When ZrH2 (I4/mmm) is measured, the formation enthalpy is -169 kJ/mol (single crystal, 298 K). Within r²SCAN, epsilon-ZrH2 (I4/mmm) is found to have an E_form of -0.6 eV/atom.

Ba2SrTi3O9 (Cmmm) (+2% biaxial strain in the (001) plane) was studied in rigid-ion Morse (force field), where its energy relative to the unstrained structure equals 6.505 meV per atom and its average in-plane stress (tensile positive) equals 4.040 GPa.

KNaH4N2 (Pm) was studied in r²SCAN, where its unit-cell parameter a equals 4.612 angstrom, its cell length b equals 3.623 angstrom, its c-axis lattice parameter equals 5.887 angstrom, its ρ equals 1.612 g cm⁻³, its mean nearest-neighbour distance equals 1.397 angstrom and its ∠(a, c) of the conventional cell equals 99.64 degrees.

Co4AlSi (P-6m2) was studied in SevenNet-0 (machine-learned potential), where its E_form equals -0.4 eV/atom.

LuAuSn (F-43m) (-0.8% uniaxial strain along [001]) was studied in PW91, where its near-Fermi-level density of states (DOS, window half-width ≈ 0.2 eV) equals 0.076 states/eV per atom.

Within PET-OMAD-S (machine-learned potential), a two-dimensional structure of indium monosulfide (+0.75% uniaxial strain in its plane, at right angles to a shortest lattice vector) (remark: without LO-TO splitting) is found to have a highest phonon wavenumber at q = 0 (without LO–TO splitting) of 287 cm⁻¹.

Within GW (G0W0 from PBE), SnGeSi2O8 (Pm) (at 7.5 GPa) is found to have a calculated band gap E_g of 4.5 eV.

Au2InAs (Pmn21) was studied in LDA, where its calculated band gap E_g equals 0.0 eV.

Within GGA-PBE, ordered Rb0.5Li0.5Au (P4/mmm) (at 8 GPa) is found to have a near-Fermi-level density of states (DOS, window half-width ≈ 0.2 eV) of 0.236 states/eV per atom.

Within r²SCAN, Ga4NPAs2 (R3m) is found to have an E_form of -0.3 eV/atom.

Experiment gives MgSb2O6 (P42/mnm) an optical gap of 4.3 eV (powder, optical). Within HSE, magnesium antimonate (P-421m) is found to have a calculated band gap E_g of 1.8 eV.

Within GGA-PBE, CoCuIn3 (P3m1) (+1% biaxial strain in the (11-20) plane) is found to have an average volume per atom of 19 Å³ per atom.

Experiment gives unstrained PbTe (cubic, Fm-3m) a density of 8.2459 g/cm³. Experiment gives unstrained PbTe (rocksalt, Fm-3m) a = 6.44 Å (single crystal, 125 K, single-crystal x-ray diffraction). Within GGA-PBE, rock-salt PbTe (Fm-3m) (-1.5% uniaxial strain along [111]) is found to have a unit-cell parameter a of 6.559 angstrom, a ρ of 7.883 g cm⁻³, a mean nearest-neighbour distance of 3.280 angstrom, a shortest Pb–neighbor distance in the first coordination shell of 3.280 angstrom, a first-shell Pb bond distance (max.) of 3.280 angstrom and a mean ε_trans of 0.512 %.

SrCaNb2O6 (P4/mmm) was studied in GGA-PBEsol, where its near-Fermi-level density of states (DOS, window half-width ≈ 0.2 eV) equals 0.232 states/eV per atom.

MnFeCoPt (Pmm2) was studied in vdW-DF2, where its near-Fermi-level density of states (DOS, window half-width ≈ 0.4 eV) equals 0.984 states/eV per atom and its maximum spin magnetic moment on a single atom equals 2.915 μ_B.

Experiment gives Sc (P63/mmc) a volume of 24.97 Å³/atom (diffraction). hcp scandium (P63/mmc) was studied in GGA-PBEsol, where its average volume per atom equals 24 Å³ per atom.

Within LDA, Sc4N3F3 (C2) is found to have an electron effective mass of 1.88 m_0.

Within GGA-PBEsol, Li6CdTl5 (P3m1) is found to have a calculated band gap E_g of 0.0 eV.

TiNiSi (F-43m) was studied in GGA-PBE, where its bulk modulus B equals 156 GPa.

B3PAsSb (P3m1) was studied in GGA-PBE, where its shear sound speed (polycrystalline) equals 4.771 km/s and its Debye temperature from elastic constants equals 637.7 K.

A two-dimensional structure of TaWSe4 was studied in GGA-PBEsol, where its work function Φ equals 5.4 eV.

Within PBE+U, Eu2Cu2RuP4 (Ibam) is found to have an average volume per atom of 18 Å³ per atom.

Within PBE+D3(BJ), ordered IrSe1.5Te0.5 (P3m1) is found to have a ρ of 9.896 g cm⁻³, a mean nearest-neighbour distance of 2.542 angstrom, a unit-cell parameter a of 3.544 angstrom, a c-axis lattice parameter of 11.55 angstrom and an avg. NN distance at the Ir site (6 neighbors) of 2.559 angstrom.

Within LDA, ordered GeTe0.25Se0.75 (R3m) (at 2 GPa) is found to have a calculated band gap E_g of 0.0 eV.

Within PBE0, ScAu2FeO4 (C2/m) (+0.5% biaxial strain in the (001) plane) is found to have a net magnetic moment μ of 0.0 μ_B/atom.

NbW2MoSe8 (Imm2) (at 3 GPa) was studied in GFN1-xTB (tight binding), where its near-Fermi-level density of states (DOS, window half-width ≈ 0.4 eV) equals 0.315 states/eV per atom.

Within GGA-PBEsol, Zn2SnSiO6 (R3) (+2.4% biaxial strain in the (0001) plane) is found to have a unit-cell parameter a of 5.200 angstrom, a c-axis lattice parameter of 13.47 angstrom, a ρ of 5.901 g cm⁻³, a mean nearest-neighbour distance of 1.894 angstrom, a shortest O–neighbor distance in the first coordination shell of 1.802 angstrom and a first-shell O bond distance (max.) of 2.069 angstrom.

Within LDA, ordered WSe0.25Te1.75 (P3m1) is found to have a calculated direct band gap of 0.660 eV.

Experiment gives PbSnO3 (Fd-3m) a band gap of 2.8 eV (powder, UV-vis diffuse reflectance). lead metastannate (P4mm) was studied in HSE03, where its calculated direct band gap equals 3.560 eV.

As measured, Be (P63/mmc) has a band gap of 0 eV (a metal, no gap). beryllium (P63/mmc) was studied in WC, where its calculated band gap E_g equals 0.0 eV.

Within GGA-PBE, a two-dimensional structure of ordered InSe0.5S0.5 (remark: doubtful) is found to have an electron affinity of 4.6 eV.

Within GGA-PBE, MnFePtNi9 (P4mm) (-1% biaxial strain in the (110) plane) is found to have a near-Fermi-level density of states (DOS, window half-width ≈ 0.4 eV) of 1.127 states/eV per atom, a spin polarization around the Fermi energy of -40.06 %, a maximum spin magnetic moment on a single atom of 3.341 μ_B, an energy relative to the unstrained structure of 2.824 meV per atom and an average in-plane stress (tensile positive) of -3.886 GPa.